GeMgO3 (#167) by DFT (LDA) => calculated band gap 2.42 eV [expt.: GeMgO3 (Pbca): optical gap 5.68 eV (polycrystal, 295 K, diffuse reflectance)]
antifluorite Na2O, 15 GPa by GW (G₀W₀@PBEsol) => calculated band gap 4.99 eV
Ba2O6TeZn (#225) by HSE06@PBE => calculated band gap 2.45 eV [expt.: Ba2O6TeZn (12-layer polytype, R-3m): band gap 3.52 eV (powder, UV-visible absorption)]
antiperovskite Sr3NSb (Pm-3m), on the lattice of Sr3NBi by LDA+SOC => calculated band gap 0.17 eV [expt.: Sr3NSb (Pm-3m): optical gap 1.15 eV (at an unstated temperature, by diffuse reflectance, on a powder)]
3C-SiC (F-43m), -0.8% uniaxial strain along [110] by GW (G₀W₀@PBE) => calculated band gap 2.14 eV [expt.: unstrained SiC (3C, zincblende, F-43m): band gap 2.4 eV (298 K)]
face-centered cubic Ir, biaxial ε∥ = +3%, (001) plane by DFT-PBEsol => calculated band gap 0.00 eV [expt.: unstrained Ir (Fm-3m): band gap 0 eV (a metal, no gap)]
ordered In0.5Ga0.5N (#166), biaxial ε∥ = -3%, (0001) plane by HSE06@PBE => calculated band gap 1.83 eV [expt.: In0.5Ga0.5N (alloy, wurtzite, P63mc): band gap 1.75 eV (film, 295 K, optical absorption)]
Al2O4Zn spinel (#227), under uniaxial strain of +2.4% in the [001] direction, other dimensions fixed by HSE06@PBE => calculated band gap 5.74 eV
GaAlAs2 (P3m1), +1.2% uniaxial strain along [0001] by PBE0 => calculated band gap 2.18 eV
antifluorite Na2Se, [001] axis strained uniaxially by -3% by HSE06+D3(BJ) => calculated band gap 3.03 eV
pyrite-type RuS2 (#205) by GW (G₀W₀@PBE) => calculated band gap 0.54 eV [expt.: band gap 1.4 eV (laurite, approximate value)]
ordered Sc0.5Al0.5N (#115), biaxial ε∥ = +2%, (001) plane by GW (G₀W₀@PBE) => calculated band gap 3.10 eV
PbFCl-type FLaS, biaxial ε∥ = +3%, (001) plane by DFT-PBEsol => calculated band gap 1.46 eV [expt.: unstrained FLaS (P4/nmm): optical gap 2.8 eV (at an unstated temperature)]
Br2Pb (#225) by GW (G₀W₀@PBEsol) => calculated band gap 3.62 eV [expt.: Br2Pb (Pnma): band gap 4.1 eV (8 K, two-photon excitation spectroscopy)]
Ta (#229), 16 GPa by WC => calculated band gap 0.00 eV [expt.: Ta (Im-3m) at ambient pressure: band gap 0 eV (a metal, no gap)]
half-Heusler CoSbTi (#216) by WC => calculated band gap 1.12 eV
layered perovskite F4K2Mg by HSE06@PBE => calculated band gap 8.91 eV
AlAs2B (#115), (001) biaxial strain, ε∥ = +2%, ε⊥ = 0 by HSE06@PBE => calculated band gap 1.38 eV
L12 Al3Lu by revPBE => calculated band gap 0.00 eV [expt.: band gap 0 eV (a metal, no gap)]
rutile F2Mg, [001] axis strained uniaxially by +2% by DFT-PBEsol => calculated band gap 6.78 eV [expt.: unstrained F2Mg (P42/mnm): band gap 12.2 eV]
Li8OS3 (#221) by HSE06@PBE => calculated band gap 4.08 eV
S3Te (#167) by DFT-PBEsol => calculated band gap 0.00 eV
MgZnO2 (P-6m2), +1% biaxial strain in the (0001) plane by DFT (LDA) => calculated band gap 1.24 eV [expt.: Mg0.5Zn0.5O (alloy): band gap 4.5 eV (film)]
diamond (C), 20 GPa by non-SCC DFTB (tight binding) => calculated band gap 8.07 eV [expt.: C (diamond II, Fd-3m) at ambient pressure: band gap 5.47 eV]
TiFe (Pm-3m), on the lattice of TiRu by DFT (r2SCAN) (remark: doubtful) => calculated band gap 0.00 eV [expt.: unstrained TiFe (CsCl type, Pm-3m): band gap 0 eV (a metal, no gap)]
rock-salt CaSe (Fm-3m), at 2 GPa by GW (G₀W₀@PBE) => calculated band gap 3.47 eV [expt.: CaSe (NaCl type, Fm-3m) at ambient pressure: band gap 3.85 eV (single crystal, 2 K, indirect, X conduction band to Γ valence band)]
B2 AuZn (#221), [111] axis strained uniaxially by -0.5% by DFT-PBE => calculated band gap 0.00 eV [expt.: unstrained AuZn (CsCl type, Pm-3m): band gap 0 eV (a metal, no gap)]
cubic CdCl3Cs (#221) by GW (G₀W₀@PBE) => calculated band gap 3.45 eV [expt.: CdCl3Cs (P63/mmc): optical gap 4.75 eV (optical absorption)]
B1 MgS by GW (G₀W₀@PBE) => calculated band gap 4.16 eV
ordered In0.5Al0.5N (#156), biaxial ε∥ = -3.6%, (10-10) plane by HSE06@PBE => calculated band gap 2.17 eV [expt.: In0.5Al0.5N (alloy, wurtzite, P63mc): optical gap 2.56 eV (film, sputtered on sapphire, degenerate n-type 10^20-10^21 cm-3, Burstein-Moss shifted)]
marcasite-type FeSe2, [001] axis strained uniaxially by +1% by GW (G₀W₀@PBE) => calculated band gap 0.67 eV [expt.: unstrained FeSe2 (orthorhombic, Pnnm): band gap 1.0 eV]
AuCuInPd (#156), fixed InAuPdSn cell by DFT (LDA) => calculated band gap 0.00 eV